- C40 TaSi2 (space group P6222), (0001) surface, 6.6 Å film: PBEsol work function 4.29 eV; vs measured: TaSi2 (P6222): work function 4.71 eV (298 K)
- gold(I) bromide (AuBr), I(Br) defect in a sheet, 1/18 substitution: PBEsol+D3(BJ) (remark: doubtful) electron affinity 3.24 eV
- sulfur (S) (space group Pm-3m, No. 221): LAK volume 17.6 Å³/atom; vs measured: S (Fddd): volume 25.76 Å³/atom (298 K, diffraction)
- ZnCd3S3Se (space group Cm, No. 8): optB88-vdW mean electron effective mass 0.10 m_e
- Sc4GaAl3N8 (space group Pm, No. 6), Va(Al)^{×} defect (site 1 of 3), supercell size: 32 atoms: PBEsol mean outward shift of the defect site's first shell of neighbours 0.176 Å, largest shift of a host atom 0.215 Å
- MgZnTe2(11-20) (space group P3m1, No. 156), thickness t = 6.6 Å: PBEsol ionization energy 5.60 eV
- Ta3Ti5Si8 (space group Pmm2, No. 25): r²SCAN (remark: doubtful: it includes the strain energy of another functional's geometry) formation energy -0.41 eV/atom
- Hg4Zn6Te5SSe4 (space group Pm, No. 6): PET-OMat-S (machine-learned potential) volume 28.9 Å³/atom
- LaYNb2O8 (space group P2, No. 3): MACE-MPA-0 (machine-learned potential) formation energy -3.26 eV/atom
- molybdomenite (lead selenite): HSE06@PBE calculated smallest direct gap 3.897 eV; vs measured: band gap 3.17 eV
- Al3Ga3P2As3Sb (space group Cm, No. 8): PBEsol volume 22.8 Å³/atom
- A15 Nb3Ge (space group Pm-3n), Ga substituting for Ge, 1 in 8: MACE-MPA-0 (machine-learned potential) substitution energy 0.43 eV